| crystal | space group | system | functional | remark | result | experimental value |
|---|---|---|---|---|---|---|
| InBP2 | R3m | - | PBEsol | doubtful: it includes the strain energy of another functional's geometry | ΔEf 0.14 eV per atom | - |
| Zn2SSe | R3m | P = 2 GPa | PBE | - | direction-averaged hole mass mh (harmonic mean) 0.305 mₑ | - |
| MoW3 | Fm-3m | -2% biaxial strain in the (001) plane | PBEsol | - | strain-induced change in total energy 25.66 meV per atom; mean biaxial stress (tension positive) -12.88 GPa | - |
| ZrW3S8 | Pmm2 | - | PBE+D3(BJ) | - | ρ 6.817 g/cc; average nearest-neighbor distance ⟨dNN⟩ 2.427 Å; lattice parameter a 3.226 Å; b-axis lattice constant 12.03 Å; length of lattice vector c 5.643 Å; mean Zr-site bond distance (CN = 6) 2.515 Å | - |
| HfWS4 | Pc | - | PET-MAD-S 1.6 (machine-learned potential) | - | bulk modulus 113 GPa | - |
| Al4TeSeS2 | P3m1 | - | PBE+D3(BJ) | doubtful | length of lattice vector c 16.16 Å | - |
| orthorhombic lanthanum dititanate | Cmc21 | -3.6% uniaxial strain parallel to [010] | PET-OMat-S+D3(BJ) (machine-learned potential) | - | strain-induced change in total energy 10.08 meV per atom; tension-positive uniaxial stress -7.102 GPa | - |
| rutile germanium dioxide | P42/mnm | P = 9 GPa | PBEsol+D3(BJ) | - | V/N 9.1 Å³/atom | GeO2 (P42/mnm) at ambient pressure: volume = 9.22 Å³/atom (diffraction) |
| Ta5VC6 | P-3m1 | - | vdW-DF-cx | - | density of states within about 0.4 eV of the Fermi energy 0.363 states/eV per atom | - |
| PbGe3O8 | Cmmm | - | PBEsol | doubtful: the gap is so narrow that the bands may be inverted | direction-averaged hole mass mh (harmonic mean) 1.447 mₑ | - |
| cesium tin(IV) iodide (Cs2SnI6) | Fm-3m | - | r²SCAN | - | V/N 46.1 Å³/atom | volume = 43.67 Å³/atom (293 K, diffraction) |
| WMoO6 | Cmm2 | - | PBE | doubtful | direction-averaged hole mass mh (harmonic mean) 1.746 mₑ | - |
| InTaC2 | P63mc | fixed InVC2 cell | GW (G0W0@PBE) | - | calculated direct band gap 1.464 eV | - |
| TlAg2I3 | Cmcm | - | PBEsol | - | direction-averaged hole mass mh (harmonic mean) 0.767 mₑ; GH 7.13 GPa; Young's modulus (Voigt–Reuss–Hill average) 18.78 GPa; Poisson's ratio νH in the Hill approximation 0.317; longitudinal sound velocity vl (polycrystalline) 2.046 km/s | - |
| ScTaO4 | Cmmm | - | PBEsol | - | bulk modulus 203 GPa | - |
| LiOH | P4/nmm | +1.5% uniaxial strain along [100] | PBE+D3 | - | calculated band-gap energy 4.21 eV | - |
| ZrSSe | - | 2D form | PBE | - | mean 2D Young's modulus 66.78 N/m | - |
| In2SeS | P-6m2 | P-6m2 ordering, 0% unlike pairs | r2SCAN+D3(BJ)-ATM | - | ΔEf -0.71 eV per atom | - |
| CsCl-type cesium auride | - | -2.4% uniaxial strain parallel to [001] | SevenNet-l3i5+D3(BJ) (machine-learned potential) | - | V/N 38.1 Å³/atom | unstrained CsAu (Pm-3m): volume = 38.60 Å³/atom (293 K, diffraction) |
| SiPCl | P1 | - | HSE06@PBE | - | calculated direct band gap 1.493 eV | - |
| SnGeO2 | P4/nmm | - | SCAN | - | calculated band-gap energy 0.55 eV | - |
| Cs4HfSnCl12 | R-3m | - | PBE | - | V/N 34.1 Å³/atom | - |
| Ga3SbAs2 | P3m1 | - | PET-OMat-S (machine-learned potential) | - | GH 32.92 GPa; Young's modulus (Voigt–Reuss–Hill average) 81.66 GPa; elastic constant C11 99.51 GPa; elastic constant C12 30.69 GPa; elastic constant C13 25.17 GPa; elastic constant C33 110.4 GPa | - |
| NbSnSe4 | - | 2D form | PBE | - | work function φ 5.50 eV | - |